Compound; Symmetry; System; Method; Remark; Result; observed
monoclinic GeTi2O6; C2; -; PBEsol; -; "⟨dNN⟩ 1.771 Å; cell parameter a 9.253 Å; average distance from the Ge site to its 4 nearest neighbors 1.749 Å"; -
MgInP2C2; Pmm2; -; PBEsol; doubtful; density of states within about 0.2 eV of the Fermi energy 0.292 states/eV per atom; -
tetragonal SnPbSe2; P4/mmm; -; r2SCAN+rVV10; doubtful: it includes the strain energy of another functional's geometry; formation enthalpy -0.55 eV per atom; -
CoCu; R-3m; -1.5% uniaxial strain along [11-20]; PBE; -; "unit-cell edge length c 12.75 Å; ρ_calc 8.946 g/cm³; ⟨dNN⟩ 2.459 Å; shortest bond length from Co to its first coordination sphere 2.459 Å; longest Co–X distance (X = first-shell neighbor) 2.566 Å; mean lateral strain ε_lat 0.441 %"; -
orthorhombic SnSiO4; Cmmm; +1.5% (010) biaxial strain; PBE; -; effective mass of electrons 0.23 m_0; -
rhombohedral CoNi3; R-3m; +3% (0001) biaxial strain, out-of-plane dimension fixed; PET-OMat-S (machine-learned potential); -; "strain energy per atom 26.75 meV/atom; avg. in-plane stress (+ = tension) 12.36 GPa"; -
Co2PI; P-6m2; on the lattice of Mn2PI; PBE; -; "⟨dNN⟩ 2.484 Å; average distance from the Co site to its 4 nearest neighbors 2.357 Å"; -
2H-ZnS; -; +2.4% strain along [11-20], no Poisson relaxation; LDA; -; minimum optical phonon frequency ω_min at the Γ point (imaginary modes negative) 64.85 cm⁻¹; -
orthorhombic Hf2ZrNbSi4; Pmm2; -; PET-MAD-S 1.6 (machine-learned potential); -; minimum optical phonon frequency ω_min at the Γ point (imaginary modes negative) -48.55 cm⁻¹; -
rhombohedral LaPdCu4; R3m; external pressure of 12 GPa; PET-OMat-S (machine-learned potential); -; volume per atom 14.8 Å3/atom; -
rhombohedral SbRuO3; R3c; -; r²SCAN; -; density of states within about 0.2 eV of the Fermi energy 0.437 states/eV per atom; -
tetragonal VMoN2; P4/mmm; -; LDA; -; volume per atom 9.1 Å3/atom; -
beta-Ge3N4; P63/m; -; optB86b-vdW; -; computed Eg (direct) 2.241 eV; -
hexagonal In2SeS; P-6m2; -; PBE+D3(BJ); -; computed Eg (direct) 0.527 eV; -
GeSb2Te4; -; two-dimensional (2D) nanosheet; HSE06@PBE; doubtful; CBM depth below vacuum 4.53 eV; -
CdVO3; P4mm; -; PBEsol; -; net spin moment 0.11 Bohr magnetons per atom; CdVO3 (Pnma): net moment 0.2 μB/atom (roughly, at 2 K, by SQUID magnetometry, on a polycrystal)
rock salt SnSb; Fm-3m; +1% uniaxial strain parallel to [001]; r²SCAN; -; "ρ_calc 6.853 g/cm³; ⟨dNN⟩ 3.065 Å; shortest bond length from Sb to its first coordination sphere 3.065 Å; longest Sb–X distance (X = first-shell neighbor) 3.100 Å; mean lateral strain ε_lat -0.138 %"; unstrained SnSb (B1, Fm-3m): density 6.94 g/cm³
LuF3; P-3c1; +1.2% uniaxial strain along [0001]; MACE-MPA-0 (machine-learned potential); -; volume per atom 11.0 Å3/atom; -
Sc2Ni2SnTe; R3m; at 3 GPa; LDA; -; computed Eg 0.22 eV; -
trigonal Pb2STe; P3m1; -; PBEsol; -; volume per atom 29.9 Å3/atom; -
orthorhombic V2TaNbO8; Immm; +1.6% uniaxial strain parallel to [001]; PBEsol; -; net spin moment 0.32 Bohr magnetons per atom; -
triclinic NaHZnP2O7; P-1; +3% uniaxial strain parallel to [100]; PBE; -; "cell parameter a 6.787 Å; cell parameter along the b axis 6.532 Å; unit-cell edge length c 6.843 Å; ρ_calc 3.167 g/cm³; ⟨dNN⟩ 1.568 Å; shortest bond length from Na to its first coordination sphere 2.417 Å"; -
NiAs-type MnSe; -; +2% (0001) biaxial strain; PBE; without LO-TO splitting; maximum zone-center phonon frequency (no LO-TO splitting) 188 cm⁻¹; -
orthorhombic Fe2Ru3Ni3; Pmmm; -1.2% uniaxial strain parallel to [010]; PBE; -; "density of states within about 0.2 eV of the Fermi energy 1.080 states/eV per atom; spin polarization ratio near the Fermi energy 1.53 %; maximum atom-resolved spin moment 2.378 Bohr magnetons"; -